DFT results

Calculations on GaN(101̄0) (11.2 Å film) with PW91 (remark: doubtful: it includes the strain energy of another functional's geometry) yield a surface formation energy of 1.54 J/m2.
Calculations on a neutral V_{Al} center in Al₂Cu (P3̄m1) (27-atom cell) with r2SCAN yield a density of states within about 0.4 eV of the Fermi energy of 0.295 states/eV per atom.
With PBE, we obtain for zinc blende CuCl(110) (16.9 Å film) an ionisation energy of 5.37 eV.
With rev-vdW-DF2, we obtain for a neutral V_{Ge} center (site 2 of 4) in SnGe₄STe₄ (Cm) (30-atom cell, from the pure elements) (remark: doubtful: it includes the strain energy of another functional's geometry) a ΔE_f of 1.24 eV.
With SevenNet-l3i5 (machine-learned potential), we obtain for ThOSe(100) (P4/nmm) (8.0 Å film) a surface formation energy of 0.88 J/m2.
With r2SCAN, we obtain for a freestanding sheet of SnPtS₄ an ionisation energy of 6.44 eV.
Calculations on chalcopyrite CuGaSe₂(110) (4.0 Å film) with RPBE (remark: doubtful: it includes the strain energy of another functional's geometry) yield a surface formation energy of 0.18 J/m2.
With HSE06, we obtain for ordered Ta₀.₅Nb₀.₅P(100) (Imm2) (8.3 Å film) a calculated energy band gap of 0.00 eV.
With r2SCAN, we obtain for an Al_{Pt} center (site 2 of 3) in PdPtTe₂ (Pm) (25% Al) a density of states within about 0.4 eV of the Fermi energy of 0.233 states/eV per atom.
With r2SCAN, we obtain for P substituting for S in O3-type NaCrS2 (R-3m) (1 in 14) a calculated largest spacing between adjacent energy levels near the Fermi level of 0.940 eV and a calculated energy separation between the highest filled and lowest empty states of 0.448 eV.
Calculations on Tl₃Cl₂I (P6̄m2) with PBE yield a formation enthalpy of -0.92 eV/atom.
Calculations on a neutral Liᵢ center in LiAuS (Fddd) (24-atom cell, from the pure elements) with PET-OMat-S (machine-learned potential) yield a ΔE_f of -0.51 eV.
Calculations on ordered In₀.₂₅Ga₀.₇₅P (Cm) with MS2 (remark: doubtful: it includes the strain energy of another functional's geometry) yield a formation enthalpy of -0.35 eV/atom.
Calculations on the (010) surface of MgZnO2 (Pmmn) (4.2 Å film) with HSE06@PBE yield a calculated minimum vertical band gap of 3.992 eV. As measured, MgZnO2 (alloy, P63mc) has a band gap of 4.5 eV (film).
Calculations on cubic Na₃Bi(110) (10.7 Å film) with rev-vdW-DF2 (remark: doubtful: it includes the strain energy of another functional's geometry) yield a surface formation energy of 0.38 J/m2.
Calculations on Sc3Al2N5 (C2/m) with r2SCAN yield a calculated largest spacing between adjacent energy levels near the Fermi level of 0.872 eV and a calculated energy separation between the highest filled and lowest empty states of 0.872 eV.